r2SCAN predicts that weberite Na$_{2}$NiCrF$_{7}$ has a magnetic moment per atom of 0.45 μB per atom.

rVV10 gives the manganese iodide MnI$_{2}$ (C2/m) a magnetic moment per atom of 0.00 μB per atom.

rVV10 gives the barium scandium iron oxide Ba$_{2}$ScFeO$_{6}$ (P4/mmm) (parallel spins) a magnetic moment per atom of 0.34 μB per atom.

r2SCAN+D3(BJ) gives tetragonal Sr$_{3}$Ru$_{2}$O$_{7}$ (under biaxial strain of -1% in the (110) plane) a magnetic moment per atom of 0.34 μB per atom.

r2SCAN+SOC predicts that CrPd$_{3}$ intermetallic (I4/mmm) has a magnetic moment per atom of 0.85 μB per atom.

rev-vdW-DF2 predicts that alpha-MoCl4 (C2/m) (on the lattice of NbCl4) has a magnetic moment per atom of 0.18 μB per atom.

SOGGA gives the yttrium manganese iron silicide YMnFeSi$_{2}$ (F222) (3 GPa) a magnetic moment per atom of 0.50 μB per atom.

PBE0 gives LaCrCl$_{2}$F$_{4}$ (I4/mmm) (spin-polarized, FM) a magnetic moment per atom of 0.38 μB per atom.

In experiments on unstrained UAsTe (I4/mmm), the saturation moment per atom is 0.43 μB (magnetization). HSE06 predicts that UAsTe (P4/nmm) (+4.5% biaxial strain in (001), no Poisson relaxation) has a magnetic moment per atom of 0.84 μB per atom.

rSCAN predicts that the tungsten vanadium sulfide W$_{3}$VS$_{8}$ (P$\bar{6}$m2) has a magnetic moment per atom of 0.08 μB per atom.

PBEsol+SOC predicts that MoP2 (Pa-3) has a magnetic moment per atom of 0.67 μB per atom.

r2SCAN gives the strontium hafnium vanadium oxide Sr$_{2}$HfVO$_{6}$ (P$\bar{1}$) a magnetic moment per atom of 0.00 μB per atom.